Computed values

Experimentally, Pt (Fm-3m) has a volume of 15.08 Å³/atom (diffraction). hcp platinum (space group P6₃/mmc) was studied in PBE, where its mean atomic volume equals 15.7 Å3/atom.
Within SevenNet-l3i5 (machine-learned potential), CuCoNi (space group I4mm) is found to have a frequency of the lowest Γ-point optical mode (negative values denote imaginary frequencies) of 156.4 cm-1.
Within MACE-MPA-0 (machine-learned potential), rhombohedral ordered In₀.₂₅Ga₀.₂₅Al₀.₅P (space group R3m) (biaxially strained by +1.5% in the (101̄0) plane, cell otherwise fixed) is found to have a total energy per atom referenced to zero strain of 6.127 meV per atom and a ⟨σ∥⟩ (tension positive) of 2.865 GPa.
monoclinic Si₃CGe₂ (space group Cm) was studied in PBE (remark: doubtful: it includes the strain energy of another functional's geometry), where its formation enthalpy equals 0.24 eV atom⁻¹.
Measurements on unstrained In0.5Ga0.5As (alloy, F-43m) find a band gap of 0.81 eV. Within r2SCAN, CuPt-ordered In₀.₅Ga₀.₅As (space group R3m) (-2% (0001) biaxial strain) is found to have a computed Eg of 0.17 eV.
Within optB88-vdW, monoclinic ordered NiSi₀.₂₅Ge₀.₇₅ (space group Pm) (+2% [001] uniaxial strain) is found to have a D(E) averaged from about 0.2 eV below to about 0.2 eV above EF of 0.315 states/eV per atom.
Within LDA (VWN), trigonal SnSSe (space group P3m1) (remark: doubtful: the gap is so narrow that the bands may be inverted) is found to have an electron effective mass of 0.28 m_e.
Measurements on KHF2 (I4/mcm) find a = 5.681, c = 6.824 Å (tetragonal) and a density of 2.37 g/cm³ (tetragonal, 298 K). Within LDA, tetragonal KHF₂ (potassium bifluoride) (space group I4/mcm) is found to have a length of lattice vector a of 5.462 angstrom, a c of 6.507 angstrom, a ρ_calc of 2.672 g/cc, a ⟨dNN⟩ of 1.519 angstrom, a smallest first-neighbour distance of potassium of 2.645 angstrom and a first-shell K bond distance (max.) of 2.645 angstrom.
Within optB88-vdW, trigonal ordered Sc₀.₅In₀.₅N (space group P3m1) is found to have an electron effective mass of 0.20 m_e.
Within PBEsol, HfTi2C3 (space group C2/m) (+2% uniaxial strain along [100], other dimensions held) (remark: doubtful: the k-mesh, or the interpolation on it, may be too coarse) is found to have a D(E) averaged from about 0.4 eV below to about 0.4 eV above EF of 0.165 states/eV per atom.
Within PBEsol, orthorhombic GeSi₅ (space group Imm2) is found to have a mean atomic volume of 20.5 Å3/atom.
Within r2SCAN, Hf3Al3C5 (space group P63/mmc) (+2% biaxial strain in the (10-10) plane) is found to have a D(E) averaged from about 0.4 eV below to about 0.4 eV above EF of 0.078 states/eV per atom, a total energy per atom referenced to zero strain of 13.27 meV per atom and a ⟨σ∥⟩ (tension positive) of 8.779 GPa.